DFT results

Compound  Space group  Case  Functional  Remark  Result  measured
tetragonal CuMg₂GaS₄  I4̄2m  -  DFT-r2SCAN  -  bulk modulus 70 GPa  -
lammerite (Cu₃(AsO₄)₂)  -  -  DFT-r2SCAN  -  shear modulus 50 GPa; Young's modulus 129 GPa  -
tetragonal Hf₃Si₂ (310) surface  P4/mbm  -  DFT-r2SCAN  -  work function 3.93 eV  -
CaMg8Ni4  I4/mmm  -  DFT-r2SCAN  -  density 3.42 g/cm³; energy above competing phases 56 meV/atom; cohesive energy 2.72 eV/atom; states at Fermi level 0.46 per eV per atom  -
orthorhombic MgZnGe  Pnma  -  r²SCAN+rVV10  -  bulk modulus 74 GPa  -
Ag2SeF6  P42/mnm  -  r²SCAN+rVV10  -  volume 15.7 Å³ per atom  -
cubic Tb₁₆FeP₁₅  Im3̄m  -  DFT-r2SCAN  -  volume 23.2 Å³ per atom  -
Mg4CdSe5  P3m1  (11-20) surface  the study of adsorption in HSE06+D4 (starting from r²SCAN+rVV10's structures)  -  adsorption energy of CO by HSE06+D4 -0.54 eV  -
monoclinic Cu₂In₂Se₃S  C2  -  DFT-HSE06  -  calculated band gap 0.91 eV  CuInSe1.5S0.5 (alloy, I-42d): band gap 1.1 eV (film, 295 K, optical transmission)
Hf₂InC MAX phase  P6₃/mmc  -  DFT-r2SCAN  -  volume 17.6 Å³ per atom  -
tetragonal Li₂BaBi₂  I4/mmm  -  r²SCAN+rVV10  -  mean surface energy of the equilibrium shape 0.58 J/m²; share of the equilibrium shape on its main form of face 48 %; flatness of the equilibrium shape 1.21; elongation of the equilibrium shape 1; sphericity of the equilibrium shape 0.94; formation energy of a 5 nm particle -0.689 eV per atom  -
tetragonal CrBe₈Ge₃Si₄P₁₆  I4̄  -  DFT-r2SCAN  the magnetic order is undecided  largest atomic moment 2.18 μB; magnetisation 0.04 T; lead of parallel spins over the best other order -4 meV per magnetic atom  -
CaAl2Si2-type BaCd₂As₂  P3̄m1  -  r²SCAN+rVV10  -  volume 27.2 Å³ per atom  -
hexagonal ZrTi₂N  P6₃/mmc  -  DFT-r2SCAN  -  volume 15.0 Å³ per atom  -
B8 AlP  -  F at an interstitial site (Fᵢ)  DFT-r2SCAN  -  volume that one added F atom takes up 22.0 Å³; change of the cell's net moment with one F atom added 0.00 μB  -
trigonal BaSrFe₄O₈  P3̄1m  start: r²SCAN  spin-polarised G0W0 from r²SCAN (with PBEsol+U's spin-orbit coupling added)  -  band gap by G0W0 from r2SCAN with spin-orbit coupling 4.21 eV; splitting of the conduction edge between the spins by G0W0 from r2SCAN with spin-orbit coupling 0.00 eV; margin from the conduction edge up to the lowest empty d level by G0W0 from r2SCAN with spin-orbit coupling 0.00 eV  -